DFT results

We ran r²SCAN on ordered Sn0.25Si0.75 in Pmn2_1, no. 31 (remark: without LO-TO splitting) and found that its ω_max(Γ) is 487 cm⁻¹.
We ran PBEsol on Cd2SSe in P-4m2 (+2.4% shear strain between [100] and [001]) (remark: without LO-TO splitting) and found that its ω_max(Γ) is 252 cm⁻¹.
When 2H-AlN (-2% (0001) biaxial strain) is calculated with PBEsol (remark: without LO-TO splitting), the ω_max(Γ) is 733 cm⁻¹. In the lab, AlN (F-43m) shows a highest zone-centre phonon of 646 cm⁻¹ (film, infrared spectroscopic ellipsometry).
We ran PET-OMat-S (machine-learned potential) on Fe2SbBr in R-3m, no. 166 (remark: without LO-TO splitting) and found that its ω_max(Γ) is 246 cm⁻¹.
When AlIn3P4 in P-43m is calculated with r²SCAN (remark: without LO-TO splitting), the ω_max(Γ) is 394 cm⁻¹.
When ordered Mg0.5Cd0.5S in P3m1, no. 156 is calculated with PBE (remark: without LO-TO splitting), the ω_max(Γ) is 316 cm⁻¹.
When Pb2SeTe in R-3m (+1% biaxial strain in the (0001) plane, other dimensions held) is calculated with r²SCAN (remark: without LO-TO splitting), the ω_max(Γ) is 121 cm⁻¹.
We ran LDA on ordered Cd0.25Hg0.25Zn0.5S in P3m1, no. 156 (remark: without LO-TO splitting) and found that its ω_max(Γ) is 347 cm⁻¹.
We ran PET-OMat-S (machine-learned potential) on Cs2AuInI6 in P4/mmm, no. 123 (remark: without LO-TO splitting) and found that its ω_max(Γ) is 133 cm⁻¹.
When Mg2AsCl in P3m1, no. 156 (+1.2% (0001) biaxial strain) is calculated with MACE-MPA-0+D3(BJ) (machine-learned potential) (remark: without LO-TO splitting), the ω_max(Γ) is 320 cm⁻¹.
When CsAu3Se2 in P-3m1, no. 164 is calculated with r²SCAN (remark: without LO-TO splitting), the ω_max(Γ) is 239 cm⁻¹.
We ran GFN1-xTB (tight binding) on cubic TiC (+2% [001] uniaxial strain) (remark: without LO-TO splitting) and found that its ω_max(Γ) is 397 cm⁻¹.
We ran PBE on Zn2SSe in P-4m2 (+1.5% biaxial strain in the (110) plane, other dimensions held) (remark: without LO-TO splitting) and found that its ω_max(Γ) is 259 cm⁻¹.
When LaTaO4 in P-4m2, no. 115 (lattice parameters set to LuTaO4 values) is calculated with MACE-MPA-0+D3(BJ) (machine-learned potential) (remark: without LO-TO splitting), the ω_max(Γ) is 771 cm⁻¹. In experiments on unstrained LaTaO4 (P21/c), the highest zone-centre phonon is 832 cm⁻¹ (polycrystal, 97.5% dense, infrared reflectivity fit).
When Mn2CoFeGe2 in P-6m2, no. 187 is calculated with MACE-MPA-0 (machine-learned potential) (remark: without LO-TO splitting), the ω_max(Γ) is 259 cm⁻¹.
We ran PBEsol on Sc2InN3 in P4/mmm (remark: without LO-TO splitting) and found that its ω_max(Γ) is 622 cm⁻¹.